Formula & Symmetry & Case & Method & Remark & Result & lab value \\
\hline
trigonal Cs2 F6 Sn1 & P$\bar{3}$m1, #164 & - & optB88-vdW & - & atomic volume 19 Å³/atom & - \\
orthorhombic Cu1 Ge1 Sr2 & Amm2, #38 & - & DFT-PBEsol & without LO-TO splitting & ω$_{max}$(Γ) 222 cm^-1 & - \\
3R-MoS2 & R3m & +2% uniaxial strain along [0001] & r2SCAN+D3(BJ) & - & strain energy 0.714 meV/atom; tension-positive uniaxial stress 0.841 GPa & - \\
Ag6As2O6SeS & R3 & - & TASK & - & theoretical minimum direct energy gap 1.551 eV & - \\
rhombohedral Al2 Ga3 N4 P1 & R3m, #160 & +0.5% biaxial strain in the (10-10) plane & DFT-HSE06 & - & theoretical electronic band gap 0.0 eV & - \\
ScYInGa & P4mm & - & vdW-DF3-opt2 & - & density of electronic states g(E) within roughly 0.2 eV on either side of the Fermi level 0.556 states/eV per atom; Fermi velocity averaged over the Fermi surface 3.686 10⁵ m/s & - \\
cubic Pt$_3$Al & - & - & DFT-PBEsol & - & min. optical phonon freq. at Γ (imag. as negative) 103.5 cm^-1 & - \\
monoclinic ordered AgCdI$_{1.5}$Cl$_{1.5}$ & Cm, #8 & - & DFT-r2SCAN & - & mean high-frequency relative permittivity 4.246; zero-frequency electronic refractive index (directional average) 2.061 & - \\
PtSeS & P2/m & - & rVV10 & - & ΔH$_f$ -0.4 eV per atom & - \\
trigonal F6 Hf1 Rb1 Tl1 & P312, #149 & - & DFT (LDA) & - & atomic volume 19 Å³/atom & - \\
orthorhombic Re1 S8 Ti1 V2 & Pmm2, #25 & - & rVV10 & - & net spin moment 0.1 μB/atom & - \\
tetragonal ordered Zr$_{0.25}$Ti$_{0.75}$N & I4/mmm, #139 & - & DFT-PBEsol & - & atomic volume 10 Å³/atom & - \\
Zr4TiCu & P4/mmm & - & DFT-HSE06 & - & density of electronic states g(E) within roughly 0.2 eV on either side of the Fermi level 0.862 states/eV per atom & - \\
BiSbO4 & I41/a & - & DFT-r2SCAN & doubtful: two programs disagree under PBEsol & static dielectric constant 33 & BiSbO4 (C2/c): static permittivity = 19.3 (powder, microwave dielectric measurement) \\
tetragonal Al1 Ca3 F1 O4 & I4/mcm, #140 & - & r2SCAN+D3(BJ)-ATM & without LO-TO splitting & ω$_{max}$(Γ) 801 cm^-1 & - \\
orthorhombic Rh2 Ru1 & Immm, #71 & on the lattice of Rh2Ni & r2SCAN+rVV10 & - & density of electronic states g(E) within roughly 0.2 eV on either side of the Fermi level 0.839 states/eV per atom; Fermi velocity averaged over the Fermi surface 5.411 10⁵ m/s & - \\
CuHg2AlSeS3 & Cm & - & DFT-r2SCAN & - & m$_e$* 0.09 m₀ & - \\
rhombohedral Ca1 O3 Ta1 & R3c, #161 & - & DFT-r2SCAN & - & ΔH$_f$ -3.1 eV per atom & - \\
tetragonal Au3 Mg1 Mo2 & P4/mmm, #123 & - & MS-B86bl & - & ΔH$_f$ 0.0 eV per atom & - \\
monoclinic ordered ZnS$_{0.25}$Se$_{0.75}$ & Cm, #8 & -1% biaxial strain in the (001) plane & DFT-PBEsol & - & min. optical phonon freq. at Γ (imag. as negative) 53.28 cm^-1; mean high-frequency relative permittivity 7.076; zero-frequency electronic refractive index (directional average) 2.660 & - \\
Heusler TiCo$_2$Si & - & - & BLYP & without LO-TO splitting & ω$_{max}$(Γ) 280 cm^-1 & - \\
Al2PSb & R3m & - & DFT-PBEsol & without LO-TO splitting & ω$_{max}$(Γ) 413 cm^-1 & - \\
trigonal As4 Ga3 In3 Sb2 & P3m1, #156 & - & DFT-r2SCAN & - & min. optical phonon freq. at Γ (imag. as negative) 27.37 cm^-1; mean κ$_{lat}$ (T = 300 K) 10.11 W/m·K; κ$_L$ perpendicular to c at 300 K 11.47 W/m·K; isotopically pure lattice thermal conductivity κ$_{pure}$ at 300 K, averaged over x, y and z 10.18 W/m·K & - \\
rhombohedral Al3 B1 Ga1 P5 & R3m, #160 & on the lattice of GaAl3BAs5 & SevenNet-l3i5 (machine-learned potential) & without LO-TO splitting & ω$_{max}$(Γ) 635 cm^-1 & - \\
trigonal Hf3 S2 Se3 Te1 & P3m1, #156 & - & r2SCAN+D3(BJ) & - & min. optical phonon freq. at Γ (imag. as negative) 17.27 cm^-1 & - \\
trigonal Bi2 Ca1 O6 & P$\bar{3}$1m, #162 & +0.5% biaxial strain in the (0001) plane & MACE-MPA-0 (machine-learned potential) & without LO-TO splitting & ω$_{max}$(Γ) 564 cm^-1 & - \\
orthorhombic Cs2 F1 I3 V1 & Immm, #71 & - & HISS & - & min. optical phonon freq. at Γ (imag. as negative) 28.30 cm^-1 & - \\
monoclinic Ca1 Cl2 N2 & C2/m, #12 & +2.4% biaxial strain in the (001) plane, other dimensions held & rVV10 & - & strain energy 3.524 meV/atom; mean in-plane normal stress in the tension-positive convention 0.876 GPa & - \\
orthorhombic Ir2 Mo1 Ti3 & Cmmm, #65 & -0.5% biaxial strain in the (001) plane & OFR2 & - & atomic volume 15 Å³/atom & - \\
LiCaAs & P63/mmc & - & PET-OMat-S (machine-learned potential) & - & min. optical phonon freq. at Γ (imag. as negative) 68.88 cm^-1 & - \\
rhombohedral La2 Pt1 Te1 & R$\bar{3}$m, #166 & - & BEEF-vdW & - & ΔH$_f$ -1.4 eV per atom & - \\
tetragonal Ag1 Cl4 Li3 & I$\bar{4}$2m, #121 & - & DFT-PBEsol & - & min. optical phonon freq. at Γ (imag. as negative) 52.83 cm^-1 & - \\